First-principles data

crystal & space group & case & theory & volume per atom [Å³ per atom] & lab value \\
\hline
Co$_2$N & Pnnm, no. 58 & - & vdW-DF-C09 & 8.9 & volume = 9.52 Å³/atom (diffraction) \\
Hf$_2$MoAl$_3$ & R$\bar{3}$m, no. 166 & - & PET-OMat-S (machine-learned potential) & 17.6 & - \\
MgZnO2 & R-3m & -0.8% uniaxial strain along [0001] & DFT-LDA & 9.2 & - \\
Ga4Al2P5Sb & P3m1 & - & DFT (PBEsol) & 21.5 & - \\
CsRbIn$_2$I$_4$ & C2, no. 5 & - & r2SCAN meta-GGA & 49.7 & - \\
TiOs2Sn & Fm-3m & - & DFT (PBEsol) & 15.4 & - \\
trigonal RbK2I3 & P-3m1 & - & PET-OMat-S (machine-learned potential) & 48.4 & - \\
Mg2Cd2HgTe5 & R3m & -3.6% biaxial strain in the (0001) plane & r2SCAN meta-GGA & 33.2 & - \\
MgCu$_4$In & F$\bar{4}$3m, no. 216 & - & DFT (PBEsol) & 14.1 & - \\
AgSnSeF & P4/nmm & - & DFT (PBEsol) & 18.8 & - \\
Ba$_2$AgAuAs$_2$ & P$\bar{6}$m2, no. 187 & - & DFT (PBEsol) & 26.6 & - \\
CaSnSe2 & R-3m & - & DFT-LDA & 25.5 & - \\
Na$_2$MgSiS$_4$ & I$\bar{4}$2m, no. 121 & - & MACE-MPA-0 (machine-learned potential) & 20.7 & - \\
Cs$_3$Rb$_3$Cl$_2$Br$_4$ & C2, no. 5 & - & r2SCAN meta-GGA & 43.2 & - \\
FeCu2Pt & P4/mmm & - & DFT (PBEsol) & 12.5 & - \\
NbMo & Pm$\bar{3}$m, no. 221 & - & AM05 & 16.3 & - \\
ScAgTe$_2$ & R3m, no. 160 & - & r2SCAN meta-GGA & 29.3 & - \\
Co$_2$Al$_2$Ge & P$\bar{3}$m1, no. 164 & - & optB88-vdW & 13.5 & - \\
YTeBr & P4/nmm, no. 129 & - & PET-OMat-S+D3(BJ) (machine-learned potential) & 26.8 & - \\
MgCd$_4$S$_2$Se$_3$ & R3m, no. 160 & - & r2SCAN meta-GGA & 26.9 & - \\
TaNbVN$_3$ & P$\bar{6}$, no. 174 & - & DFT (PBEsol) & 10.5 & - \\
orthorhombic Cu2ZnGeS2Se2 & No. 42 & - & r2SCAN meta-GGA & 20.1 & - \\
La$_2$PtAgZn$_4$ & Amm2, no. 38 & - & HSE12 & 20.7 & - \\
V$_2$In & I4/mmm, no. 139 & - & PET-OMat-S (machine-learned potential) & 16.3 & - \\